Crystal & Symmetry & System & measured & Theory & Mean atomic volume [Å^3/atom] \\
\hline
SrY2O4 & Fd-3m & - & SrY2O4 (Pnma): volume = 14.58 Å³/atom (diffraction) & r2SCAN & 17 \\
As$_{2}$TlO$_{4}$F & #12 & - & - & PBEsol & 13 \\
Ca-Pt-Ni compound Ca$_{2}$PtNi$_{3}$ & #166 & - & - & r2SCAN & 16 \\
ZnN & F-43m & - & - & BEEF-vdW & 12 \\
Ba$_{3}$Ga$_{2}$O$_{6}$ (barium gallium oxide) & #139 & - & - & MS1 & 16 \\
Na$_{2}$CsNbO$_{4}$ (sodium cesium niobium oxide) & #121 & (001)-plane biaxial strain: -2% & - & PET-OMAD-S (machine-learned potential) & 17 \\
Zn3Se2Te & Imm2 & - & - & OFR2 & 24 \\
CsLi2LaI6 & R3 & - & - & r2SCAN & 41 \\